[HSEsol] SrNb2O6 [C2/m]: calculated smallest direct gap = 5.139 eV [expt.: SrNb2O6 (P21/c): band gap = 4.18 eV (powder, UV-vis diffuse reflectance absorption edge)]
[HISS] MgCd3S2Se2 [R3m], at 3 GPa: calculated smallest direct gap = 2.303 eV
[HSE06 hybrid DFT] Cs2H2FCl3 [Fmm2], ε_[100] = -2.4%, uniaxial: calculated smallest direct gap = 6.224 eV
[evGW@r2SCAN] Rb2AgCuTe2 [P-6m2], on the lattice of K2AgCuTe2: calculated smallest direct gap = 1.722 eV
[HSE06 hybrid DFT] CaCdZn2S4 [Amm2], ε_[100] = -0.75%, uniaxial: calculated smallest direct gap = 2.771 eV
[DD-r2SCANH] SnSiO4 [Cmmm], -3% biaxial strain in the (001) plane: calculated smallest direct gap = 6.001 eV
[r2SCAN+D3(BJ)] ZnIn2ZrN4 [I-4]: calculated smallest direct gap = 2.089 eV
[r2SCAN meta-GGA] Rb2I2BrCl [Cm]: calculated smallest direct gap = 2.306 eV
[PBE0-1/3] Sr2MgWO6 [P-1]: calculated smallest direct gap = 6.002 eV [expt.: Sr2MgWO6 (I4/m): band gap = 3.6 eV (powder, diffuse reflectance)]
[HISS] NaAg2InCl6 [R3]: calculated smallest direct gap = 4.127 eV
[SOGGA11] SnGeCO6 [P312]: calculated smallest direct gap = 1.666 eV
[DD-PBE0] Ga2STe2 [I41md]: calculated smallest direct gap = 1.931 eV
[DD-PBE0] Na3WO3F3 [R3], ε_[0001] = +1.2%, uniaxial: calculated smallest direct gap = 8.759 eV
[HSE06 hybrid DFT] InAlPAs [Pmm2], -0.75% uniaxial strain along [001]: calculated smallest direct gap = 1.657 eV, energy relative to the unstrained cell = 0.288 meV/atom, uniaxial stress, positive in tension = -0.504 GPa
[HSE06 hybrid DFT] Cd2Zn4SeTe5 [P3m1]: calculated smallest direct gap = 1.216 eV
[HSE06+D3(BJ)] PtO2 [P63mc], (0001) in-plane biaxial strain of +1%: calculated smallest direct gap = 3.565 eV